crystal	space group	case	theory	volume per atom [Å^3/atom]	experiment
YAl3N4	P3m1	-	PET-MAD-S 1.6 (machine-learned potential)	12.2	-
hcp Co	-	biaxially strained by -1.5% in the (0001) plane	PBE	10.6	unstrained Co (P63/mmc): volume 11.08 Å³/atom (diffraction)
GaB2N2As	P3m1, #156	-	PBEsol	10.3	-
In2GaAs2Sb	Cm, #8	biaxially strained by -0.8% in the (100) plane	r2SCAN	28.2	-
ordered Sc0.5In0.5N	P3m1, #156	-	PBEsol	14.8	-
In2GaScTe6	P-6m2, #187	-	MACE-MPA-0 (machine-learned potential)	33.6	-
CoSb6Te2	P-62m, #189	-	r2SCAN	27.1	-
In3AsSb2	Imm2	-	revPBE+D3(BJ)	32.4	-
TaWCr2P4	Amm2, #38	-	PET-OMat-S (machine-learned potential)	13.8	-
ZrNbSiN	R3m	-	PBE	14.9	-
Ta3Co3Ge2Si	P-6, #174	-	PBEsol	13.5	-
Mn2SbCl	P-6m2, #187	-	MACE-MPA-0 (machine-learned potential)	21.7	-
WRu2Al	Fm-3m	-	r2SCAN	14.1	-
ordered In0.5Ga0.5P	Cm, #8	-	PET-OMAD-S (machine-learned potential)	22.6	-
ZrSiCSn	Pmn21, #31	-	PBEsol	16.7	-
Ag5CdSn2	Pmm2	-1% uniaxial strain along [100]	PBEsol	18.7	-
B3 ZnO	-	-	SCAN	11.8	ZnO (P63mc): volume 11.90 Å³/atom (293 K, diffraction)
ordered Ba0.5Sr0.5Nb2O6	P2/m, #10	-	PBEsol	14.8	-
YScO3	P63/mmc, #194	-	PET-MAD-S 1.6 (machine-learned potential)	13.5	-
Mn6PtNiN2	P4/mmm, #123	biaxially strained by +1.2% in the (001) plane	LDA	10.0	-
hcp Cd	P63/mmc	-	RPBE	24.2	volume 21.59 Å³/atom (diffraction)
Ge3Si3N8	C2	+1% uniaxial strain along [100]	PET-MAD-S 1.6 (machine-learned potential)	10.4	-
wurtzite InAs	P63mc, #186	-	MACE-MPA-0 (machine-learned potential)	29.7	InAs (F-43m): volume 27.79 Å³/atom (diffraction)
ordered Mg0.125Cd0.25Zn0.625Se	P3m1, #156	-	SevenNet-0 (machine-learned potential)	25.6	-